compound; space group; case; method; remark; result; observed
MgLaNi2P2; P-3m1; -; HSE06; -; lowest optical phonon at the zone centre (negative if imaginary) 117.5 cm⁻¹; -
In4As3Sb; R3m; -; PBEsol; -; lowest optical phonon at the zone centre (negative if imaginary) 29.31 cm⁻¹; -
Co2Al2Ge; P-3m1; -; HISS; -; lowest optical phonon at the zone centre (negative if imaginary) 172.3 cm⁻¹; -
Sn2Ge2STe3; R3m; -; HSE06; -; theoretical smallest direct gap 0.817 eV; -
CaNiPN; P4/nmm; -; HSE06; -; volume 13 Å³/atom; -
Cd6SeSTe4; C2; -; PBEsol; doubtful: it relaxed to a cell whose proportions differ from the given one's by over 8%; volume 28 Å³/atom; -
Mg3Ga; Pm-3m; -; r²SCAN; -; "density 2.949 g/cm³; mean distance to the nearest neighbour 3.051 Å; lattice constant a 4.314 Å; mean distance from the Ga site to its 12 nearest neighbours 3.051 Å"; -
AlB2N3; Imm2; biaxially strained by +2% in the (010) plane, cell otherwise fixed; LAK; -; "energy relative to the unstrained cell 11.95 meV/atom; mean in-plane stress, positive in tension 13.62 GPa"; -
MgIrAgAl; F-43m; -; r²SCAN; -; formation energy -0.4 eV/atom; -
V10NiPt; P-1; -; r²SCAN; -; "density of states within about 0.4 eV of the Fermi level 0.930 states/eV per atom; highest zone-centre vibration of the computed cell 337.8 cm⁻¹"; -
chalcostibite copper antimony disulfide; Pnma; uniaxially strained by -2.4% along [010], zero transverse strain; r²SCAN; without LO-TO splitting; highest zone-center phonon frequency 352 cm-1; CuSbS2 (chalcostibite, Pnma): highest zone-centre phonon = 335 cm⁻¹ (film, Raman)
SrV2PdO8; P-3; -; r2SCAN+D3(BJ); -; static dielectric constant 15; -
NiPtAl2; P4/mmm; -; HSE06; -; "density of states within about 0.2 eV of the Fermi level 0.321 states/eV per atom; mean Fermi velocity 8.561 10⁵ m/s"; -
BaCaZnBiAs; Cmc21; -; PBEsol; -; volume 29 Å³/atom; -
NbWV2Si4; Pmm2; -; BEEF-vdW; -; density of states within about 0.2 eV of the Fermi level 0.563 states/eV per atom; -
TlTaF6; Fm-3m; -; LDA; -; static dielectric constant 6; -